DFT results

Calculations on tetragonal TiNbZn₂ in P4/mmm, #123 (+2% uniaxial strain along [100]) with OFR2 yield an electronic DOS in a window of about ±0.2 eV centered on the Fermi energy of 0.652 states/eV per atom, a Fermi-surface average of vF of 3.941 10⁵ m/s, a strain energy of 2.993 meV/atom and a uniaxial stress (tension positive) of 2.660 GPa.
With MACE-MPA-0 (machine-learned potential), we obtain for cubic ScFe₄Au in F4̄3m, #216 a formation enthalpy of -0.15 eV per atom.
Calculations on monoclinic In₂Al₂N₃Sb in Pm, #6 (+1.5% biaxial strain in the (100) plane) with PET-OMat-S (machine-learned potential) yield a strain energy of 4.293 meV/atom and a mean in-plane stress (negative in compression) of 2.711 GPa.
Calculations on hexagonal Zr₃Pt₂RuZn₃ in P6̄2m, #189 with PBEsol yield a calculated band gap of 0.00 eV.
With DD-RSH-CAM, we obtain for cubic manganese(II) hexafluorotitanate in Fm3̄m, #225 (+2% uniaxial strain along [111], other dimensions held) a calculated band gap of 8.62 eV.
Calculations on rhombohedral Ba₃Sb₂S₄Te₂ in R3̄m, #166 with rVV10 yield a hole eff. mass (directional harmonic avg.) of 2.439 m₀, a Voigt–Reuss–Hill shear modulus of 21.13 GPa, a modulus of elasticity (Hill average) of 53.93 GPa, a single-crystal elastic constant C11 of 72.96 GPa and a single-crystal elastic constant C12 of 23.79 GPa.
With rSCAN, we obtain for cubic ZrWTi₂ in Fm3̄m, #225 an electronic DOS in a window of about ±0.2 eV centered on the Fermi energy of 1.789 states/eV per atom and a Fermi-surface average of vF of 3.444 10⁵ m/s.
With PBEsol, we obtain for rock salt strontia (-0.8% biaxial strain in the (001) plane) a calculated direct gap Eg,dir of 3.184 eV. Experimentally, unstrained SrO (NaCl structure, Fm-3m) has a smallest direct gap of 5.79 eV (2 K, at X).
With PBEsol, we obtain for orthorhombic Sc₆Ni₂PdZn₃ in Cmmm, #65 a polycrystalline longitudinal elastic wave velocity vl of 5.312 km/s, an aggregate shear-wave velocity VS of 2.816 km/s and a Debye temperature ΘD from the average sound velocity of 364.6 K.
With r²SCAN, we obtain for orthorhombic B₂NP in Pmn2₁, #31 (-1.5% uniaxial strain along [010]) an atomic volume of 8.6 Å^3/atom.
Calculations on CsRbLiInH6 in P3m1 with PET-OMat-S (machine-learned potential) yield an atomic volume of 17.6 Å^3/atom.
With HSE06, we obtain for delafossite silver aluminum oxide in R3̄m, #166 a calculated band gap of 2.83 eV. In experiments on AgAlO2 (R-3m), the band gap is 3.2 eV (3-layer polytype, powder, diffuse reflectance).